Calculated properties

Q: What does DFT-PBEsol give for SrRuO3 [Pnma]?
A: The formation energy is -1.90 eV atom⁻¹.

Task: estimate the HSE06+D3 result for TlIn3P4S16 [P-4, No. 81].
Answer: formation energy -0.41 eV atom⁻¹

Task: estimate the DFT (r2SCAN) result for the Mg-Ag-Al compound MgAg6Al2 [P-3m1, No. 164].
Answer: formation energy -0.02 eV atom⁻¹

Task: estimate the r²SCAN+rVV10 result for CsHf6Si6Sb4Te2 [I4/mmm, No. 139].
Answer: formation energy -0.68 eV atom⁻¹

Task: estimate the DFT (r2SCAN) result for the Sc-Ni compound ScNi3 [P63/mmc, No. 194].
Answer: formation energy -0.35 eV atom⁻¹

Q: What does DFT (r2SCAN) give for CsGaTe2 [C2/c]?
A: The formation energy is -0.88 eV atom⁻¹.

Q: What does DFT (r2SCAN) give for SrCuZnGaS4 [P31]?
A: The formation energy is -1.16 eV atom⁻¹.

Task: estimate the hybrid DFT (HSE06) result for CeSc3In4(BO3)8 [R-3, No. 148].
Answer: formation energy -2.65 eV atom⁻¹

Q: What does DFT (r2SCAN) give for the Mn-Ni compound Mn3Ni5 [Cmmm, No. 65]?
A: The formation energy is -0.22 eV atom⁻¹.

Task: estimate the DFT (r2SCAN) result for Heusler Pd2HfAl [Fm-3m, No. 225].
Answer: formation energy -0.83 eV atom⁻¹

Q: What does r²SCANh give for ordered Mg0.25Zn0.75Te0.25S0.75 [R3m, No. 160]?
A: The formation energy is -1.02 eV atom⁻¹.

Q: What does r²SCAN+rVV10 give for Ca3MgSnTe5 [R-3m]?
A: The formation energy is -1.40 eV atom⁻¹.

Task: estimate the DFT (r2SCAN) result for SrSc34O3N32 [I4/m, No. 87].
Answer: formation energy -2.26 eV atom⁻¹

Task: estimate the DFT (r2SCAN) result for YMnBi2 [P-3m1].
Answer: formation energy -0.48 eV atom⁻¹

Q: What does DFT (r2SCAN) give for the lithium magnesium gallium fluoride LiMg4GaF12 [I41md, No. 109]?
A: The formation energy is -3.55 eV atom⁻¹.

Task: estimate the r²SCAN+rVV10 result for ordered W0.5Mo0.5N2H2 [P-6m2, No. 187].
Answer: formation energy -0.57 eV atom⁻¹

Task: estimate the r²SCAN+rVV10 result for Ta5S2 [I4/mmm].
Answer: formation energy -0.61 eV atom⁻¹

In the lab, YTaO4 (C2/c) shows a formation enthalpy of -2067 kJ/mol (powder, 298 K, oxide melt solution calorimetry).
Q: What does DFT (r2SCAN) give for M-YTaO4 [C2/c, No. 15]?
A: The formation energy is -3.56 eV atom⁻¹.

Task: estimate the DFT (r2SCAN) result for Mg3TeO6 [Pna21, No. 33].
Answer: formation energy -2.31 eV atom⁻¹

Task: estimate the r²SCAN+D4 result for the bismuth oxide BiO2 [C2/c, No. 15].
Answer: formation energy -1.16 eV atom⁻¹

Task: estimate the DFT (r2SCAN) result for Al24Ge5TcO48 [P2/m, No. 10].
Answer: formation energy -2.94 eV atom⁻¹

Q: What does r²SCAN+rVV10 give for HgZn2SiS5 [P1, No. 1]?
A: The formation energy is -0.70 eV atom⁻¹.

Q: What does DFT (r2SCAN) give for Ti4TaN5 [I4/m]?
A: The formation energy is -1.78 eV atom⁻¹.

Q: What does hybrid DFT (HSE06) give for the zinc titanium oxide Zn2Ti5O12 [P63mc, No. 186]?
A: The formation energy is -2.77 eV atom⁻¹.

Q: What does DFT (r2SCAN) give for NaLa2SbO6 [P21/c]?
A: The formation energy is -2.82 eV atom⁻¹.

Task: estimate the DFT (r2SCAN) result for WPF5 [P-1, No. 2].
Answer: formation energy -2.28 eV atom⁻¹

Task: estimate the hybrid DFT (HSE06) result for Ba3Te2O9 [R-3c, No. 167].
Answer: formation energy -1.97 eV atom⁻¹

Q: What does DFT (r2SCAN) give for the osmium rhodium germanide OsRh31Ge16 [Pm, No. 6]?
A: The formation energy is -0.44 eV atom⁻¹.

Q: What does r²SCAN+rVV10 give for SrLaSbSe4 [Pnma]?
A: The formation energy is -1.63 eV atom⁻¹.

Experiment gives Tl2Te (C2/c) a formation enthalpy of -92 kJ/mol (298 K).
Q: What does DFT (r2SCAN) give for the thallium telluride Tl2Te [P63/mmc, No. 194]?
A: The formation energy is -0.34 eV atom⁻¹.

When WTe2 (Pmn21) is measured, the formation enthalpy is -38 kJ/mol (single crystal, 298.15 K, fluorine combustion calorimetry).
Q: What does r²SCAN+rVV10 give for 1T'-WTe2 [P21/m, No. 11]?
A: The formation energy is -0.11 eV atom⁻¹.

Task: estimate the hybrid DFT (HSE06) result for the magnesium gallium tin oxide Mg3Ga2SnO8 [P2/m, No. 10].
Answer: formation energy -2.27 eV atom⁻¹